[hybrid DFT (HSE06)] AlGaO3 (No. 33): calculated least direct gap = 5.48 eV, density = 5.01 g/cm³, energy above competing phases = 30 meV/atom [observed: AlGaO3 (alloy, R-3c): band gap 6.45 eV (film, XPS energy-loss onset)]
[hybrid DFT (HSE06)] 14H-SiC (P3m1): calculated least direct gap = 3.90 eV [observed: SiC (3C, F-43m): smallest direct gap 6.0 eV (298 K)]
[hybrid DFT (HSE06)] CuO8ScW2 (No. 13): calculated least direct gap = 1.97 eV
[hybrid DFT (HSE06)] BiRbS2 (No. 166): calculated least direct gap = 2.46 eV, calculated band gap with spin-orbit coupling = 1.49 eV [observed: band gap 1.36 eV (300 K, thermal gap)]